DFT results

orthorhombic germanium(II) selenide, freestanding sheet, layer count 2
functional: HSE06@PBE
calculated band gap: 1.46 eV
experimental value: GeSe (Pnma): band gap = 1.26 eV (nanostructure, 4 layers, diffuse reflectance)

purple plague (gold dialuminide), (111)-oriented surface, 13.9 Å slab
functional: r²SCAN
calculated band gap: 0.00 eV
experimental value: bulk AuAl2 (Fm-3m): band gap = 0 eV (a metal, no gap)

nickel monotelluride (R-3m), freestanding sheet, thickness 1 layer
functional: r²SCAN
calculated band gap: 0.00 eV

rhombohedral lanthanum aluminum oxide
functional: PBE0
calculated band gap: 6.29 eV
experimental value: band gap = 5.6 eV (single crystal, optical measurement)

LiNbO3-type nickel titanium oxide
functional: GGA-PBE
remark: not the ground state
calculated band gap: 0.89 eV

ordered SrZr0.5Ti0.5O3 (I4/m)
functional: B3LYP
calculated band gap: 4.59 eV

Bi2O2Se (I4/mmm)
functional: r²SCAN
calculated band gap: 0.90 eV

(11-20)-oriented ordered Mg0.5Cd0.5Se0.75Te0.25 surface (P3m1), 4.4 Å slab
functional: RPBE
calculated band gap: 2.83 eV

SnMgO2, freestanding sheet
functional: HSE
calculated band gap: 3.21 eV

ordered Sn0.5Ge0.5SSe (Cm), freestanding sheet, layer count 2
functional: PBE+D3(BJ)
calculated band gap: 0.24 eV

MgNiO2 (R-3m), (11-20) surface, 7.5 Å film
functional: LDA
calculated band gap: 0.00 eV

HfSiO4 (Cmmm), (010) surface, 6.6 Å film
functional: r²SCAN
calculated band gap: 2.70 eV
experimental value: bulk HfSiO4 (amorphous): band gap = 6.0 eV

ordered Ge0.25Si0.75O2 (C2/m)
functional: mBJ
calculated band gap: 5.73 eV

barium hydride chloride, (100)-oriented film, thickness ≈ 9 Å, Ca substituted for the outermost Ba
functional: HSE06@PBE
calculated band gap: 5.15 eV

(010)-oriented ordered Zr0.5Hf0.5O2 surface (P2_1/m), 6.9 Å slab
functional: GGA-PBEsol
calculated band gap: 4.29 eV

(010)-oriented strontium dichloride surface (Pnnm), 6.6 Å slab
functional: GGA-PBEsol
calculated band gap: 5.15 eV
experimental value: bulk SrCl2 (Fm-3m): band gap = 7.5 eV (Cl K and L2)